DFT results

compound & space group & case & method & remark & result & measured \\
\hline
tetragonal Al$_{3}$Mn$_{2}$Pd & P4/mmm & collinear AFM, moments changing sign from one (100) plane to the next & MS-PBEl & - & magnetic moment per atom 0.0 μ_B/atom & - \\
trigonal AuPd$_{2}$Te$_{6}$ & P-31m & - & DFT (LDA) & - & electronic DOS in a window of about ±0.2 eV centered on the Fermi energy 0.498 states/eV per atom & - \\
Pb2Te5 & C2/m & - & DFT-r2SCAN & - & computed band gap 0.6 eV & - \\
Sc2TaNbN4O2 & Pm & - & DFT-PBEsol & - & static dielectric constant ε$_{0}$ 30 & - \\
GeBi2Sb2Se7 & P-3m1 & - & DFT (LDA) & - & min. optical phonon freq. at Γ (imag. as negative) 19.15 cm⁻¹ & - \\
Sn3Ge3Se5Te & P4mm & - & PET-OMat-S (machine-learned potential) & - & min. optical phonon freq. at Γ (imag. as negative) -103.2 cm⁻¹ & - \\
K2ScInO4 & P-6m2 & +1% biaxial strain in the (0001) plane & DFT-HSE06 & - & electron effective mass 0.48 m₀ & - \\
trigonal Li$_{2}$N$_{2}$Ti & P-3m1 & - & DFT-r2SCAN & - & V/N 9 Å³/atom & - \\
rock-salt ClTl & - & (110) plane strained biaxially by +2%, remaining dimensions unchanged & GAM & - & E(ε) − E(0) 2.412 meV per atom; mean biaxial stress (tension positive) 0.777 GPa & - \\
monoclinic As$_{2}$SSe$_{2}$ & C2/m & P = 0.5 GPa & GW (G0W0 from HSE06) & - & computed band gap 1.3 eV & As2SSe2 (amorphous) at ambient pressure: optical gap 1.62 eV (298 K, photon energy where absorption coefficient is about 8 cm-1, optical transmission) \\
cubic Ca$_{3}$GeO$_{5}$ & P-43m & (001) plane strained biaxially by -1.5%, remaining dimensions unchanged & DFT-PBEsol & doubtful & hole conductivity effective mass (directional harmonic mean) 1.890 m₀ & - \\
Hf3TiS8 & R-3m & - & evGW0@r2SCAN & - & computed band gap 1.9 eV & - \\
Mn2SiGe & P21 & - & DFT-PBEsol & - & E$_{f}$ -0.4 eV per atom & - \\
tetragonal Co$_{4}$In$_{3}$Mg & P4/mmm & - & DFT-r2SCAN & - & E$_{f}$ 0.2 eV per atom & - \\
tetragonal AlInPSb & P-4m2 & - & DFT-r2SCAN & - & polycrystalline shear wave velocity 2.701 km s⁻¹; θ$_{D}$^el 297.4 K & - \\
orthorhombic Ir$_{2}$MgPb$_{2}$ & Pmmn & - & DFT-PBEsol & - & min. optical phonon freq. at Γ (imag. as negative) 48.73 cm⁻¹ & - \\
hexagonal Al$_{3}$CuNiPdZr$_{3}$ & P-6 & - & r2SCAN+rVV10 & - & E$_{f}$ -0.7 eV per atom & - \\
rhombohedral Cd$_{4}$S$_{5}$Zn & R3m & (0001) plane strained biaxially by +2.4%, remaining dimensions unchanged & vdW-DF2 & - & hole conductivity effective mass (directional harmonic mean) 0.311 m₀ & - \\
Hf2PtSi2 & Immm & - & OFR2 & - & electronic DOS in a window of about ±0.2 eV centered on the Fermi energy 0.485 states/eV per atom & - \\
monoclinic Cl$_{4}$H$_{2}$Si$_{2}$ & P2$_{1}$/c & uniaxially strained by +1.5% along [001] & DFT-HSE06 & doubtful & electron effective mass 1.69 m₀ & - \\
Fe5Sn & P-3m1 & - & PET-OMat-S (machine-learned potential) & - & V/N 13 Å³/atom & - \\
tetragonal Sn$_{4}$Te$_{5}$Zn & I4/mmm & - & PET-OMat-S (machine-learned potential) & - & C$_{44}$ 11.02 GPa; Hill-averaged Poisson ratio 0.279; polycrystalline longitudinal sound velocity 3.195 km s⁻¹; polycrystalline shear wave velocity 1.768 km s⁻¹; θ$_{D}$^el 186.2 K & - \\
CsCl-type AsLa & - & - & r2SCAN+rVV10 & - & electronic DOS in a window of about ±0.2 eV centered on the Fermi energy 0.300 states/eV per atom; ⟨v$_{F}$⟩ 4.107 10⁵ m/s & - \\
AgZn5 & Cmmm & -0.75% uniaxial strain along [010] & MACE-MPA-0 (machine-learned potential) & - & E(ε) − E(0) 0.158 meV per atom; axial stress under uniaxial loading (tensile positive) -0.438 GPa & - \\
tetragonal InNa$_{2}$ScSe$_{4}$ & I-4 & - & DFT-HSE06 & doubtful: it relaxed to a cell whose proportions differ from the given one's by over 8% & E$_{f}$ -1.3 eV per atom & - \\
cubic NbTiZn$_{4}$ & F-43m & - & TPSS & - & electronic DOS in a window of about ±0.2 eV centered on the Fermi energy 1.115 states/eV per atom & - \\
CaCu5-type Co$_{5}$Y & - & uniaxially strained by +1% along [11-20] & DFT-PBEsol & - & lattice parameter along the a axis 4.835 Å; lattice constant c 3.888 Å; crystal density 8.036 g/cm³; average nearest-neighbor distance 2.458 Å; d$_{min}$(Co–first shell) 2.383 Å; longest Co bond length in the first coordination shell 2.443 Å & unstrained Co5Y (CaCu5-type hexagonal, P6/mmm): a = 4.945, c = 3.968 Å (powder, 290 K, neutron diffraction); unstrained Co5Y (P6/mmm): density 7.6 g/cm³ (X-ray density) \\
tetragonal AlF$_{4}$K & P4/mbm & - & DFT-PBEsol & - & crystal density 2.998 g/cm³; average nearest-neighbor distance 1.972 Å; lattice parameter along the a axis 5.044 Å; lattice constant c 6.184 Å; average K-site bond length (8 nearest neighbors) 2.844 Å & a = 5.043, c = 6.164 Å (tetragonal, neutron diffraction) \\
Sr4As2ClBr & P-1 & - & DFT-PBEsol & - & hole conductivity effective mass (directional harmonic mean) 0.275 m₀ & - \\
tetragonal Ga$_{2}$Se$_{2}$Te & I4$_{1}$md & - & DD-PBE0 & - & computed direct gap E$_{g}$,dir 2.616 eV & - \\
rhombohedral CaGeH$_{6}$ & R-3 & - & DFT-HSE06 & doubtful: it includes the strain energy of another functional's geometry & E$_{f}$ 0.1 eV per atom & - \\
Zn4SeTe2S & Cm & +1.6% uniaxial strain along [001] & DFT-HSE06 & - & computed band gap 1.8 eV & - \\